Computed values

Task: estimate the HSE06 result for Li3SbS4 (lithium tetrathioantimonate) in No. 31.
Answer: calculated min. direct gap 3.43 eV

Task: estimate the HSE06 result for chalcopyrite lithium gallium ditelluride.
Answer: calculated min. direct gap 2.56 eV
When it is measured, the band gap is 2.31 eV (chalcopyrite).

Task: estimate the HSE06 result for ordered Hg0.25Cd0.75S in No. 215.
Answer: calculated min. direct gap 1.66 eV

Q: What does HSE06 give for ZrMnO3 in No. 148?
A: The calculated min. direct gap is 4.57 eV.

Q: What does r2SCAN+U give for KCoO2 in P63/mmc?
A: The calculated min. direct gap is 2.88 eV.

Task: estimate the HSE06+D3 result for In2CdGeN4 in No. 121.
Answer: calculated min. direct gap 1.30 eV, mass per unit volume 7.04 g/cm3 and ΔE vs. competing phases 35 meV per atom

Task: estimate the HSE06 result for CaGe4O9 in No. 5.
Answer: calculated min. direct gap 5.18 eV, calculated band gap with SOC 5.18 eV, mass per unit volume 4.63 g/cm3 and ΔE vs. competing phases 23 meV per atom
In the lab, CaGe4O9 (hexagonal) shows a density of 4.61 g/cm³.

Q: What does r2SCANh give for SnHgMgSiP4 in No. 82?
A: The calculated min. direct gap is 2.06 eV, the calculated band gap with SOC is 2.06 eV, the mass per unit volume is 4.50 g/cm3 and the ΔE vs. competing phases is 17 meV per atom.

Q: What does HSE06 give for HfW2O8 (hafnium tungstate) in No. 15?
A: The calculated min. direct gap is 5.05 eV.

Q: What does HSE06 give for ordered GdI0.5Cl2.5 in No. 6?
A: The calculated min. direct gap is 3.55 eV.

Q: What does HSE06 give for Cs2SiSe4 in C2/m?
A: The calculated min. direct gap is 2.90 eV.

Q: What does HSE06 give for In2GeTe in No. 122?
A: The calculated min. direct gap is 0.50 eV and the calculated band gap with SOC is 0.31 eV.

Q: What does HSE06 give for CuGa2AsTe2 in I-4m2?
A: The calculated min. direct gap is 0.86 eV, the calculated band gap with SOC is 0.67 eV, the mass per unit volume is 5.68 g/cm3 and the ΔE vs. competing phases is 18 meV per atom.

Task: estimate the r²SCAN result for Cu2B2Se3S in No. 5.
Answer: calculated min. direct gap 1.66 eV

Q: What does HSE06 give for Cs3P7 in No. 76?
A: The calculated min. direct gap is 3.14 eV.

Task: estimate the HSE06 result for Sr6YAl(BO3)6 in R-3.
Answer: calculated min. direct gap 6.77 eV, mass per unit volume 4.23 g/cm3 and ΔE vs. competing phases -5 meV per atom

Task: estimate the HSE06 result for palmierite-type strontium orthovanadate.
Answer: calculated min. direct gap 5.58 eV, mass per unit volume 4.46 g/cm3 and ΔE vs. competing phases -70 meV per atom
Measurements on it find a band gap of 3.45 eV (powder, 295 K, UV-visible diffuse reflectance).

Task: estimate the HSE06 result for antifluorite Rb2S in Fm-3m.
Answer: calculated min. direct gap 3.30 eV

Task: estimate the HSE06 result for ZnCdGe2P4 in No. 82.
Answer: calculated min. direct gap 1.96 eV and calculated band gap with SOC 1.85 eV

Task: estimate the HSE06 result for orthorhombic lanthanum scandium oxide in No. 62.
Answer: calculated min. direct gap 5.86 eV and calculated band gap with SOC 5.84 eV
When it is measured, the band gap is 6.0 eV (onset of optical conductivity).

Q: What does HSE06 give for Sn2MnO6 in No. 136?
A: The calculated min. direct gap is 3.04 eV, the mass per unit volume is 6.50 g/cm3 and the ΔE vs. competing phases is 42 meV per atom.

Task: estimate the PBE0 result for Sc2MoO6 in P42/mnm.
Answer: calculated min. direct gap 3.91 eV, calculated band gap with SOC 3.90 eV, mass per unit volume 4.49 g/cm3 and ΔE vs. competing phases 97 meV per atom

Q: What does HSE06 give for Hf3GeO8 in P-43m?
A: The calculated min. direct gap is 6.13 eV and the calculated band gap with SOC is 6.10 eV.

Q: What does HSE06 give for SrAl2O4 in P21?
A: The calculated min. direct gap is 6.02 eV, the mass per unit volume is 3.55 g/cm3 and the ΔE vs. competing phases is -11 meV per atom.
Experimentally, SrAl2O4 (P21) has an optical gap of 6.5 eV (onset of fundamental absorption in VUV spectra).